Within WC, HgZn4S3Se2 in Cm (+1% biaxial strain in the (0001) plane) is found to have a volume of 22.2 Å³ per atom. Within DFT (PBE), tetragonal ordered Sn$_{0.5}$Ge$_{0.5}$Te in P4/mmm, tetragonal is found to have a volume of 30.1 Å³ per atom. Within PET-OMat-S (machine-learned potential), Au2CuSn in P3m1 is found to have a volume of 19.1 Å³ per atom. monoclinic Nb$_{6}$C$_{5}$ ((001) biaxial strain, ε = -2.4%) was studied in SevenNet-l3i5 (machine-learned potential), where its volume equals 12.1 Å³ per atom. Experiment gives unstrained Nb6C5 (C2/m) a volume of 12.00 Å³/atom (diffraction). orthorhombic MnFe$_{2}$Co in Imm2, orthorhombic was studied in PET-OMat-S (machine-learned potential), where its volume equals 11.4 Å³ per atom. Within PBE+D3(BJ), Se in Pm-3m is found to have a volume of 21.7 Å³ per atom. Experiment gives Se (P21/c) a volume of 30.28 Å³/atom (diffraction). Within r2SCAN meta-GGA, trigonal K$_{2}$PtC$_{2}$ in P-3m1, trigonal is found to have a volume of 23.8 Å³ per atom. cubic caesium lead bromide in Pm-3m, cubic was studied in PBE+SOC, where its volume equals 43.3 Å³ per atom. When CsPbBr3 (Pm-3m) is measured, the volume is 40.45 Å³/atom (diffraction).